Computed values

When As1 Cl1 Ga1 Li1 (I212121) (+2% biaxial strain in the (010) plane) is calculated with PET-MAD-S 1.6+D3(BJ) (machine-learned potential), the lowest optical phonon at the zone centre (negative if imaginary) is 66.54 cm⁻¹.
When YHg (R-3m) is calculated with DFT-PBEsol, the bulk modulus is 62 GPa.
We ran rSCAN on AuAg3 intermetallic (Cmmm) (remark: doubtful) and found that its mean Fermi velocity is 11.97 10⁵ m/s.
We ran DFT (LDA) on Mg3CdO4 (Pm-3m) and found that its theoretical band gap is 1.1 eV.
When tin germanide (SnGe) (P63mc) is calculated with GFN1-xTB (tight binding), the elastic constant C44 is 19.32 GPa.
We ran SevenNet-l3i5 (machine-learned potential) on O1 Sr1 Te1 Zn1 (Cmcm) and found that its energy of formation is -1.5 eV per atom.
We ran DFT-r2SCAN on Ga2 In1 P1 Sb2 (Imm2) (+2.4% uniaxial strain along [100]) and found that its theoretical band gap is 0.2 eV.
We ran PW91 on Ge1 O4 Zr1 (Cmmm) (at 6 GPa) and found that its volume is 11 Å³ per atom. Measurements on Ge1 O4 Zr1 (I41/a) at ambient pressure find a volume of 10.41 Å³/atom (diffraction).
We ran DFT-PBEsol on half-Heusler MnPtSn (F-43m) and found that its volume is 19 Å³ per atom. Measurements on it find a volume of 20.48 Å³/atom (diffraction).
When CuSn2SbF8 (P4mm) is calculated with SCAN (remark: doubtful: it includes the strain energy of another functional's geometry), the energy of formation is -2.0 eV per atom.
When indium gallium nitride (InGaN2) (P3m1) (-1.5% uniaxial strain along [11-20]) is calculated with HSE06@PBE, the theoretical smallest direct gap is 1.313 eV. Experiment gives In0.5Ga0.5N (alloy, wurtzite, P63mc) a band gap of 1.75 eV (film, 295 K, optical absorption).
When strontium silver gold arsenide (Sr2AgAuAs2) (P-6m2) is calculated with optB88-vdW, the density of states within about 0.2 eV of the Fermi level is 0.029 states/eV per atom.
When tantalum oxide (Ta2O5) (Pmm2) is calculated with SevenNet-l3i5 (machine-learned potential) (remark: doubtful), the energy of formation is -2.8 eV per atom. In the lab, Ta2O5 (phase not stated) shows a formation enthalpy of -486 kcal/mol, or -3.011 eV/atom (298 K).
We ran DFT-PBEsol on gadolinium oxide (Gd2O3) (P-4m2) and found that its largest spin moment on one atom is 6.767 μB and its energy relative to the C2/m structure is 194.8 meV/atom.
We ran GFN1-xTB (tight binding) on B1 P1 (P-6m2) (started as WC type) and found that its volume is 11 Å³ per atom. Measurements on B1 P1 (F-43m) find a volume of 11.77 Å³/atom (diffraction).
We ran r2SCAN+rVV10 on vanadium rhenium telluride (VReTe4) (P-6m2) (at 0.5 GPa) and found that its net moment is 0.3 μB per atom.
When indium antimonide (InSb) (P-6m2) is calculated with DFT-PBE, the lattice constant a is 3.395 Å, the lattice constant c is 5.549 Å, the density is 7.090 g/cm³ and the mean distance to the nearest neighbour is 3.395 Å. Measurements on InSb (F-43m) find a density of 5.78 g/cm³ (300 K).
We ran MACE-MPA-0 (machine-learned potential) on Ti2NbVN4 (C2/m) and found that its lowest optical phonon at the zone centre (negative if imaginary) is 34.10 cm⁻¹.
When Ta6AuPd (Pm-3) is calculated with EAM (force field), the lowest optical phonon at the zone centre (negative if imaginary) is 68.99 cm⁻¹.
When copper lead oxide (CuPb3O4) (Fmm2) is calculated with PW91, the net moment is 0.0 μB per atom.
We ran WC on PtCu6 intermetallic (R-3m) (at 5 GPa) and found that its density of states within about 0.2 eV of the Fermi level is 0.326 states/eV per atom.
When hafnium silicide (Hf3Si2) (P63/mmc) is calculated with PET-OMAD-S (machine-learned potential), the volume is 21 Å³ per atom.
We ran LAK on Mn2 S1 Se1 (P-6m2) (-1% uniaxial strain along [1-100]) and found that its theoretical band gap is 0.3 eV.
We ran DFT-PBE on cadmium telluride (CdTe) (+2% biaxial strain in the (111) plane, other dimensions held) and found that its mean distance to the nearest neighbour is 2.891 Å, its shortest distance from Cd to its first shell of neighbours is 2.891 Å and its longest distance from Cd to its first shell of neighbours is 2.909 Å.